First-principles data

perovskite-type Sc₃InB
functional: DFT (PBEsol)
volumetric mass density: 4.34 g cm⁻³
formation energy with respect to competing phases: 112 meV/atom
DOS(EF): 1.01 per eV per atom

Hg2O in Cm
functional: HSE06 hybrid DFT
calculated band gap: 0.00 eV

Ga₂GeO₅ in Pnma
functional: HSE06 hybrid DFT
calculated band gap: 4.42 eV

LaMgTaO₅ in P4/nmm
functional: r²SCAN, of the electrons alone, at long wavelengths
optical anisotropy Δn: 0.034
refractive index: 1.827

CuHg2GaTe4 in P-42m
functional: r²SCAN+rVV10
shear modulus G: 18 GPa
tensile modulus: 49 GPa

AgO (silver(II) oxide) in Pm3̄n, (310)-oriented surface
functional: r2SCAN meta-GGA
remark: perhaps lowered by a distortion
surface energy per unit area: 0.75 J/m2

CaCu2Al in P63/mmc, compare: mixture
functional: RPBE
RPBE equilibrium volume: 20.31 A^3/atom
energy of formation E_f at the RPBE level: -0.266 eV/atom

MnFe₂CoAl₄ in P4/mmm
functional: r2SCAN meta-GGA
volumetric mass density: 5.45 g cm⁻³
formation energy with respect to competing phases: 26 meV/atom
cohesive energy: 4.27 eV/atom
DOS(EF): 0.42 per eV per atom

BeW6O12 in R3
functional: r2SCAN meta-GGA
magnetic moment per atom: 0.00 μB per atom

MgGeSe₃ in C2/m
functional: r2SCAN meta-GGA
bulk modulus: 46 GPa

Cr₅Ge₃ in I4/mcm
functional: r2SCAN meta-GGA
bulk modulus: 82 GPa

NaNi₃O₆ in C2/m
functional: r²SCAN+U
remark: the magnetic order is undecided
magnetic moment per atom: 0.10 μB per atom

Hf₄Al₃SiC₇ in P3m1
functional: r2SCAN meta-GGA
E_f: -0.67 eV/atom

K₂SrHgSb₂ in Pmc2₁
functional: HSE06 hybrid DFT
calculated minimum direct band gap: 0.49 eV

crednerite CuMnO₂
functional: r²SCAN+U
largest atomic magnetic moment: 3.38 μB
saturation magnetic polarisation Js: 0.00 T
energy of the lowest non-ferromagnetic order relative to the ferromagnetic state: -26 meV per magnetic atom
experimental value: ordered moment = 3.03 μB (for Mn, 4 K, neutron powder diffraction)

Ca₂GeO₄ (calcium orthogermanate) in Pna2₁, temperature: 300
functional: Boltzmann equation in PET-MAD, on a structure that the potential relaxed and DFT didn't
relative weight of the Wigner coherence term in κ_lat at 300 K (BTE with an ML interatomic potential): 41.00 %
relative weight of the four-phonon channel in the scattering of phonons that carry heat, from MLIP-based Boltzmann transport at 300 K: 5.0 %
κ-weighted median phonon MFP (MLIP, BTE, 300 K): 11.4 nm
phonon thermal conductivity along a at 300 K from the BTE with MLIP force constants: 2.26 W/mK
lattice contribution to the thermal conductivity along b at 300 K (Boltzmann transport, ML interatomic potential): 1.88 W/mK
κL along c at 300 K (MLIP-BTE): 1.92 W/mK
experimental value: Ca2GeO4 (cunyite, Pnma): thermal conductivity = 0.03 W/(cm K) (298 K, Cr4+-doped laser crystal)

SbOF (antimony(III) oxyfluoride) in P2₁/c
functional: r²SCAN+rVV10
magnetic moment per atom: 0.00 μB per atom

ordered scheelite-type bismuth iron molybdate
functional: r²SCAN+U
cell volume per atom: 13.8 A^3/atom

NiTeO₃ (nickel tellurite) in Pnma, temperature: 300
functional: Boltzmann equation in PET-OMat, on a structure that the potential relaxed and DFT didn't
relative weight of the Wigner coherence term in κ_lat at 300 K (BTE with an ML interatomic potential): 10.18 %
relative weight of the four-phonon channel in the scattering of phonons that carry heat, from MLIP-based Boltzmann transport at 300 K: 6.1 %
κ-weighted median phonon MFP (MLIP, BTE, 300 K): 20.6 nm
phonon thermal conductivity along a at 300 K from the BTE with MLIP force constants: 3.39 W/mK
lattice contribution to the thermal conductivity along b at 300 K (Boltzmann transport, ML interatomic potential): 3.85 W/mK
κL along c at 300 K (MLIP-BTE): 3.67 W/mK

BaSe2 in C2221
functional: HSE06 hybrid DFT
calculated band gap: 1.62 eV

ZnIr₂Se₄ in Fd3̄m
functional: r²SCAN+rVV10
magnetic moment per atom: 0.00 μB per atom

HgCdIn₄Se₈ in F4̄3m
functional: r2SCAN meta-GGA
calculated minimum direct band gap: 0.42 eV

SrNd₂B₁₅H₂ in I4/mmm
functional: r2SCAN meta-GGA
volumetric mass density: 4.37 g cm⁻³
formation energy with respect to competing phases: 22 meV/atom
DOS(EF): 0.08 per eV per atom

alpha-copper gallium oxide, temperature: 300
functional: r²SCAN+U
largest principal value of the r2SCAN+U BTE lattice thermal conductivity tensor at 300 K: 41.82 W/mK
r2SCAN+U BTE mean phonon thermal conductivity at 300 K neglecting phonon-isotope scattering: 30.44 W/mK
Γ_4ph/Γ_total of heat-carrying phonons at 300 K (r2SCAN+U, BTE): 12.6 %
Λ50 (r2SCAN+U phonon BTE, 300 K): 132.6 nm
κL along a at 300 K (BTE, r2SCAN+U): 23.94 W/mK
lattice contribution to the thermal conductivity along b at 300 K (Peierls–Boltzmann equation, r2SCAN with a Hubbard U correction): 23.94 W/mK